## sodium manganese arsenide NaMnAs [P4/nmm], +2.4% biaxial strain in the (110) plane
LDA results
V/N: 18.9 Å³/atom
experimental value: unstrained NaMnAs (P4/nmm): volume 20.87 Å³/atom (diffraction)

## barium titanium tantalum oxide Ba₂TiTaO₆ [P4/mmm], -1% biaxial strain in the (001) plane
PBEsol results
V/N: 13.0 Å³/atom

## Fe3CoPt3Ni5 [Pmm2], -1.5% biaxial strain in the (001) plane
EAM (force field) results
V/N: 11.6 Å³/atom

## ordered Ga₀.₅Al₀.₅As [P3m1]
revPBE results
V/N: 24.2 Å³/atom